{"compound": "tetragonal ZrCo2Ni4", "space_group": "I4/mmm, tetragonal", "system": "(101) slab, 7.3 Å thick", "method": "DFT-HSE06", "theoretical VBM–CBM gap [eV]": 0.00}
{"compound": "monoclinic Hf2Sn2PtSe10", "space_group": "Cm, monoclinic", "system": "isolated sheet, number of layers: 2", "method": "HISS+SOC", "theoretical VBM–CBM gap [eV]": 1.53}
{"compound": "Pd7Au5", "space_group": "C2/m", "system": "(100) surface, 12.8 Å film", "method": "DFT-r2SCAN", "theoretical VBM–CBM gap [eV]": 0.00}
{"compound": "triclinic Pt7Cu4", "space_group": "P-1, triclinic", "system": "(010) slab, 9.2 Å thick", "method": "DFT-PBEsol", "theoretical VBM–CBM gap [eV]": 0.00}
{"compound": "PtSi2", "space_group": "Pnnm", "method": "DFT-HSE06", "theoretical VBM–CBM gap [eV]": 0.00}
{"compound": "trigonal ordered Sr0.5Ca0.5AuSn", "space_group": "P-3m1, trigonal", "system": "(11-20) slab, 7.2 Å thick", "method": "DFT-HSE06", "theoretical VBM–CBM gap [eV]": 0.00}
{"compound": "rhombohedral ordered CdS0.4Se0.6", "space_group": "R3m, rhombohedral", "system": "(11-20) slab, 8.5 Å thick", "method": "MS2", "theoretical VBM–CBM gap [eV]": 1.77}
{"compound": "tetragonal Hf2ZnIn", "space_group": "P4/mmm, tetragonal", "system": "(110) slab, 4.3 Å thick", "method": "DFT (LDA)", "theoretical VBM–CBM gap [eV]": 0.00}
{"compound": "tetragonal Cs2MoOF5", "space_group": "I4mm, tetragonal", "method": "RS-DDH", "theoretical VBM–CBM gap [eV]": 6.08}
{"compound": "trigonal SrCa2O3", "space_group": "P-3m1, trigonal", "system": "(10-10) slab, 6.0 Å thick", "method": "sX-LDA", "theoretical VBM–CBM gap [eV]": 1.51}
{"compound": "In4GaP2Sb3", "space_group": "C2", "method": "DFT (LDA)", "theoretical VBM–CBM gap [eV]": 0.00}
{"compound": "LaIrAl", "space_group": "Pnma", "method": "DFT-HSE06", "theoretical VBM–CBM gap [eV]": 0.00}
{"compound": "monoclinic BiInSb2Te6", "space_group": "Pm, monoclinic", "method": "MGGAC", "theoretical VBM–CBM gap [eV]": 0.34}
{"compound": "La3IrO7", "space_group": "Cmcm", "method": "HISS", "remark": "doubtful", "theoretical VBM–CBM gap [eV]": 1.59}
{"compound": "hexagonal La2O3", "space_group": "P-3m1", "method": "DFT-HSE06", "theoretical VBM–CBM gap [eV]": 5.28, "observed": "band gap 5.4 eV (single crystal, optical absorption edge)"}
{"compound": "tetragonal KGaPo2", "space_group": "I4/mcm, tetragonal", "system": "(101) slab, 5.5 Å thick", "method": "DFT-HSE06", "theoretical VBM–CBM gap [eV]": 2.09}